With LDA, we obtain for alpha-lithium oxide (+2% (001) biaxial strain, out-of-plane dimension fixed) an electron effective mass m* of 0.51 mₑ.
As measured, ZnS (zincblende, F-43m) at ambient pressure has an electron mass of 0.34 m_e (average mass at zone centre). With GLLB-SC, we obtain for cubic zinc sulfide (at 12 GPa) an electron effective mass m* of 0.22 mₑ.
With r²SCAN, we obtain for tetragonal LiRbSe [No. 129] an electron effective mass m* of 0.29 mₑ.
Calculations on Mg3HgSe4 [P-43m] with mBJ yield an electron effective mass m* of 0.23 mₑ.
With r²SCAN, we obtain for Al2GaN3 [I4/mmm] an electron effective mass m* of 0.49 mₑ.
With r²SCAN, we obtain for tetragonal ordered Sn0.5Ge0.25Si0.25 [No. 115] (remark: doubtful: the gap is so narrow that the bands may be inverted) an electron effective mass m* of 0.11 mₑ.
Calculations on tetragonal ordered AlP0.5As0.5 [No. 115] (-1% equibiaxial strain in (001)) with GGA-PBEsol yield an electron effective mass m* of 0.29 mₑ.
When Cu2O (Pn-3m) at ambient pressure is measured, the electron mass is 0.99 m_e. Calculations on cuprite cuprous oxide (at 16 GPa) with LDA yield an electron effective mass m* of 0.89 mₑ.
Measurements on AgCl (Fm-3m) at ambient pressure find an electron mass of 0.431 m_e (polaron mass, cyclotron resonance). Calculations on NaCl-type silver chloride (at 6 GPa) with GFN1-xTB (tight binding) yield an electron effective mass m* of 0.64 mₑ.
Experimentally, ZnSe (F-43m) at ambient pressure has an electron mass of 0.17 m_e. With AM05, we obtain for zinc-blende ZnSe [No. 216] (at 1 GPa) an electron effective mass m* of 0.10 mₑ.
With WC, we obtain for B1 barium telluride (+2% equibiaxial strain in (001)) (remark: doubtful) an electron effective mass m* of 0.36 mₑ.
With GGA-PBE, we obtain for GaAlN2 [P3m1] (on the lattice of InAlN2) an electron effective mass m* of 0.16 mₑ.
Calculations on zinc-blende beryllium selenide with WC yield an electron effective mass m* of 0.34 mₑ.
With LAK, we obtain for tetragonal Be2BaN2 [No. 140] (remark: doubtful) an electron effective mass m* of 0.48 mₑ.
With r²SCAN, we obtain for cubic cesium auride [No. 221] (-1.2% [001] uniaxial strain) (remark: doubtful) an electron effective mass m* of 0.24 mₑ.
Calculations on rock-salt calcium selenide with GGA-PBEsol yield an electron effective mass m* of 0.37 mₑ.
Calculations on cubic PbMg3Se4 [No. 215] with rev-vdW-DF2 yield an electron effective mass m* of 0.44 mₑ.
With r²SCAN, we obtain for tetragonal Al3BN2P2 [No. 115] (remark: doubtful) an electron effective mass m* of 0.37 mₑ.
With GGA-PBEsol, we obtain for tetragonal V2LuLaO8 [No. 119] an electron effective mass m* of 1.16 mₑ.
Calculations on trigonal ordered Sc0.5Al0.5N [No. 156] (-4.5% (0001) biaxial strain, out-of-plane dimension fixed) with GGA-PBEsol (remark: doubtful) yield an electron effective mass m* of 0.75 mₑ.
Calculations on Li8Se3O [Pm-3m] with GGA-PBE yield an electron effective mass m* of 0.42 mₑ.
With GGA-PBE, we obtain for Tl2SiF6 [Fm-3m] (on the lattice of K2SiF6) an electron effective mass m* of 0.50 mₑ.
In the lab, KTaO3 (perovskite, Pm-3m) at ambient pressure shows an electron mass of 0.69 m_e. Calculations on KTaO3 [Pm-3m] (at 10 GPa) with GGA-PBE yield an electron effective mass m* of 0.39 mₑ.
With GGA-PBEsol, we obtain for trigonal B2NP [No. 156] (+0.75% equibiaxial strain in (0001)) (remark: doubtful: the gap is so narrow that the bands may be inverted) an electron effective mass m* of 0.41 mₑ.